First-principles data

KClF2 in P63/mmc, hexagonal by GAM (remark: doubtful) -> hole effective mass (harmonic mean over directions) 3.535 m₀
PbBiZr2La2 in Imma, orthorhombic by WC -> near-Fermi-level density of states (DOS, window half-width ≈ 0.4 eV) 1.141 states/eV per atom
Zn3CdO4 in R-3m, rhombohedral by WC -> effective mass of electrons 0.17 m₀
RuRb2O2Cl4 in I4/mmm, tetragonal by PBEsol -> E_form -1.29 eV per atom
InSc2YN4 in Pmmm, orthorhombic, +0.75% biaxial strain in the (010) plane by r2SCAN -> E(ε) − E(0) 1.449 meV atom⁻¹, average in-plane stress (tensile positive) 2.792 GPa
NbHfScO6 in P-31c, trigonal by DD-RSH-CAM -> theoretical band gap 5.82 eV
hcp Mg in P63/mmc, hexagonal by HSE06 -> theoretical band gap 0.00 eV [experimental value: band gap 0 eV (a metal, no gap)]
BiCd4 in P-3m1, trigonal, on the lattice of In4Bi by PBEsol -> near-Fermi-level density of states (DOS, window half-width ≈ 0.2 eV) 0.441 states/eV per atom
PbRh2Fe in I4/mmm, tetragonal by PBEsol -> near-Fermi-level density of states (DOS, window half-width ≈ 0.4 eV) 0.876 states/eV per atom, near-EF spin polarization -59.57 %, maximum phonon frequency at Γ (simulation cell) 211.6 cm-1, maximum local spin moment 3.136 μ_B
PtPd5Ta4 in Cmmm, orthorhombic by r2SCAN -> near-Fermi-level density of states (DOS, window half-width ≈ 0.4 eV) 0.632 states/eV per atom, maximum phonon frequency at Γ (simulation cell) 202.3 cm-1, Ta2Pd3–Ta2Pt3 mixing energy (I4/mmm endmembers as reference) -29.09 meV atom⁻¹
Co2LaB2 in I4/mmm, tetragonal, -2% biaxial strain in the (001) plane by PBEsol -> resistivity ρ at 300 K 19.2 uOhm cm [experimental value: unstrained Co2LaB2 (I4/mmm): resistivity 70 μΩ cm (polycrystal, 300 K, DC four-probe)]
Bi4Mg4Rb2KCs in I4mm, tetragonal by HSE06 -> lowest zone-center optical phonon frequency (negative if imaginary) 49.67 cm-1
Al2SrO4 in C2, monoclinic, +1.5% biaxial strain in the (010) plane, other dimensions held by DD-r2SCANH -> theoretical band gap 7.78 eV [experimental value: unstrained Al2SrO4 (P21): optical gap 6.5 eV (onset of fundamental absorption in VUV spectra)]
CsAuCdTe2 in Cmme by PBEsol (remark: without LO-TO splitting) -> highest-frequency Γ mode without LO–TO splitting 195 cm-1
RhLaP in I41md, tetragonal, -2.4% uniaxial strain along [110] by PBEsol -> near-Fermi-level density of states (DOS, window half-width ≈ 0.2 eV) 0.532 states/eV per atom, E(ε) − E(0) 4.292 meV atom⁻¹, σ_uniaxial (tensile > 0) -2.971 GPa
In2BaP2 in P63/mmc, hexagonal by DD-RSH-CAM+SOC -> theoretical direct band gap 0.636 eV